First-principles data

With PBEsol, we obtain for beta-Ge3N4 [P63/m] (+3.6% uniaxial strain along [1-100]) a lattice constant c of 3.071 Å, a density of 5.186 g/cm³, a mean distance to the nearest neighbour of 1.842 Å, a shortest distance from Ge to its first shell of neighbours of 1.838 Å, a longest distance from Ge to its first shell of neighbours of 1.872 Å and a mean transverse strain of -1.051 %. Experimentally, unstrained Ge3N4 (hexagonal) has a density of 5.25 g/cm³ (powder, 298 K). Experimentally, unstrained Ge3N4 (β, P63/m) has a = 8.032, c = 3.078 Å.
Calculations on VN [Fm3̄m] with PBEsol yield a bulk modulus of 346 GPa. Experiment gives VN (Fm-3m) a bulk modulus of 268 GPa (single crystal, film, Voigt-Reuss-Hill average of measured single-crystal elastic constants).
Calculations on a sheet of WMo3SSe7 (-1% biaxial strain in its plane) with PBE+SOC (remark: doubtful) yield an ionization energy of 5.3 eV.
With WC, we obtain for a two-dimensional structure of Sb₂SeTe₂ a mean electron mass of 0.10 m_e.
Calculations on SrPbTi₂O₆ [P4/mmm] (6 GPa) with r2SCAN (remark: doubtful) yield a mean electron mass of 0.65 m_e.
Calculations on TiSnS₂Se₂ [P3m1] (constrained to the HfSnS₂Se₂ lattice) with GW (G0W0@PBE) yield a calculated band gap of 1.0 eV.
Calculations on TiTa₃Co₈ [P4̄m2] with PBEsol yield an energy of formation of -0.3 eV/atom.
Calculations on ordered Zr₀.₅Ti₀.₅Si [P2₁/m] (biaxially strained by -1% in the (100) plane) with PET-OMat-S (machine-learned potential) yield an energy relative to the unstrained cell of 3.092 meV/atom and a mean in-plane stress, positive in tension of -3.068 GPa.
Calculations on zinc-blende Si₀.₅Ge₀.₅ [F4̄3m] with PBE yield a calculated band gap of 0.6 eV. In experiments on Si0.5Ge0.5 (alloy, amorphous), the optical gap is 1.43 eV (film, hydrogenated a-Si,Ge:H, about 50 at.% Ge, magnetron sputtered, Tauc plot).
Calculations on In2SbF [P-6m2] with r2SCAN+rVV10 yield a density of states within about 0.2 eV of the Fermi level of 0.416 states/eV per atom.
With PBEsol, we obtain for a two-dimensional structure of HfZrTaSe₆ (+1.5% in-plane biaxial strain) a mean distance to the nearest neighbour of 2.624 Å, a height between the outermost atoms of 3.206 Å, a shortest distance from Ta to its first shell of neighbours of 2.584 Å and a longest distance from Ta to its first shell of neighbours of 2.611 Å.
With PBEsol, we obtain for HfFe₆Ge₆ [P6/mmm] (without spin polarization) a calculated band gap of 0.0 eV.
With SCAN, we obtain for Ru₂Co₃Si₁₀ [I4/mmm] a density of states within about 0.4 eV of the Fermi level of 0.367 states/eV per atom.
Calculations on 1T-TaS₂ [P3̄m1] ([11̄00] axis strained by +1%, remaining dimensions unchanged) with PBE+D3(BJ) (remark: without LO-TO splitting) yield a top optical phonon of 374 cm-1. Measurements on unstrained TaS2 (2H, P63/mmc) find a highest zone-centre phonon of 404 cm⁻¹ (single crystal, 300 K, Raman spectroscopy).
Calculations on ScCu2GaO4 [P312] with LDA yield a hole mass (harmonic mean over directions) of 2.719 m_e.
With PBEsol, we obtain for Sc₆InN₇ [R3̄m] (remark: doubtful: the gap is so narrow that the bands may be inverted) a mean electron mass of 0.31 m_e.
Calculations on TiPtSe₄ [P2/m] with rVV10 yield a lowest optical phonon at the zone centre (negative if imaginary) of -153.1 cm⁻¹.
With PBE, we obtain for Bi₂TiFeO₆ [Amm2] (biaxially strained by -1.5% in the (001) plane) a longest distance from Ti to its first shell of neighbours of 1.895 Å and a strain normal to the (001) plane of 2.221 %.
Calculations on InGa₂Al₃N₆ [Cm] (biaxially strained by +2.4% in the (010) plane) with PBE yield a volume of 12 Å³/atom.
With PBE, we obtain for HfZr₂SnS₈ [C2/m] (biaxially strained by -3% in the (001) plane) an energy relative to the unstrained cell of 15.52 meV/atom and a mean in-plane stress, positive in tension of -3.410 GPa.
With r2SCAN, we obtain for AgO [P4₂/mmc] (ε_biax = +1.6% in the (001) plane, all other strains zero) (remark: without LO-TO splitting) a top optical phonon of 445 cm-1.
With PBEsol, we obtain for CdZn₃Sn₂O₈ [Imm2] an energy of formation of -1.5 eV/atom.
Calculations on ordered CdS₀.₅Se₀.₅ [R3m] with HSE06@PBE yield a calculated band gap of 1.4 eV.
Calculations on WMo₂ReS₈ [P3m1] with optB88-vdW (remark: doubtful: it includes the strain energy of another functional's geometry) yield an energy of formation of -0.9 eV/atom.
Calculations on O3-NaCoO2 [R-3m] with PBE yield a lowest optical phonon at the zone centre (negative if imaginary) of 188.3 cm⁻¹.
Calculations on RbMn₃VO₉ [P6̄c2] with r2SCAN yield a net moment of 0.6 μB/atom.
Calculations on SrZnTaO₄ [I4mm] (constrained to the SrZnRuO₄ lattice) with r2SCAN yield a density of states within about 0.2 eV of the Fermi level of 0.297 states/eV per atom.
Calculations on PdCuAuSn [Pmm2] with r2SCAN yield a lattice constant a of 4.508 Å, a lattice constant b of 5.990 Å, a lattice constant c of 4.852 Å, a density of 12.31 g/cm³, a mean distance to the nearest neighbour of 2.754 Å and a shortest distance from Pd to its first shell of neighbours of 2.739 Å.
With PBEsol, we obtain for IrCuAl₂ [P4/mmm] a lattice constant a of 2.965 Å, a lattice constant c of 5.979 Å, a density of 9.782 g/cm³, a mean distance to the nearest neighbour of 2.567 Å, a shortest distance from Ir to its first shell of neighbours of 2.591 Å and a longest distance from Ir to its first shell of neighbours of 2.591 Å.
With PBE, we obtain for NiCu [P4/nmm] a volume of 11 Å³/atom.
Calculations on BaPbF₄ [R3̄m] with PBE yield a density of 6.063 g/cm³, a mean distance to the nearest neighbour of 2.613 Å, a lattice constant a of 4.348 Å, a lattice constant c of 21.11 Å and a mean distance from the Ba site to its 8 nearest neighbours of 2.690 Å.
Calculations on AlAsS₄ [Cmmm] (constrained to the AlVS₄ lattice) with PBEsol yield a mean distance to the nearest neighbour of 2.299 Å and a mean distance from the As site to its 6 nearest neighbours of 2.356 Å.